DFT results

1. tetragonal H4Pb2CuO4Cl2 (P4mm, tetragonal): PBE+U total magnetic moment per atom 0.08 μB/atom
2. rhombohedral Al2NP (10-10) surface (R-3m, rhombohedral), d_slab = 5.4 Å: GGA-PBE work function φ 4.65 eV
3. monoclinic SnPtS2Se2 (P2/m, monoclinic): r2SCAN+rVV10 effective mass of electrons 0.56 m0
4. In2CS (R3m), neutral C vacancy, 28-atom cell, from the pure elements: GGA-PBEsol defect formation enthalpy ΔH_f -0.77 eV
5. monoclinic ordered AlP0.5As0.5 (Cm, monoclinic), Cd_Al (next to 1 As and 3 P), -3.6% biaxial strain in the (11-20) plane (cubic {110}), 1 in 18 substituted: PET-OMat-S (machine-learned potential) substitution energy E_sub 1.50 eV
6. monoclinic SnC3O8 (C2, monoclinic), Al_C (site 1 of 2), 1 of 6 replaced: GGA-PBEsol net spin magnetisation per cell 1 μB, largest local spin magnetic moment μ_spin 0.331 μB
7. hexagonal BN (P-6m2, hexagonal), neutral v_N (site 2 of 2), supercell size: 36 atoms, chemical potential limit: B-rich: MACE-MPA-0 (machine-learned potential) (remark: doubtful: it includes the strain energy of another functional's geometry) defect formation enthalpy ΔH_f 3.94 eV
8. vacancy-ordered double perovskite Rb2SnCl6: GGA-PBEsol theoretical band gap 2.47 eV [experiment: optical gap = 4.42 eV (powder, diffuse reflectance)]
9. orthorhombic B4N3As (Pmm2, orthorhombic), Ge_B (next to 4 N), 6.25% Ge substitution: GGA-PBE (remark: doubtful) density of electronic states g(E) within roughly 0.4 eV on either side of the Fermi level 0.070 states/eV per atom
10. trigonal S (P3121, trigonal), Sb_S, 1 of 27 replaced: GGA-PBE average bond length at the dopant site (2 nearest neighbors) 2.466 Å, ΔV_atom/V_atom 3.068 %
11. orthorhombic RuCo2NiSi8 (Cmmm, orthorhombic): r²SCAN mean atomic volume 13.2 Å^3/atom
12. orthorhombic Co4Ni3Cu5 (Pmm2, orthorhombic): GGA-PBE formation energy 0.08 eV atom⁻¹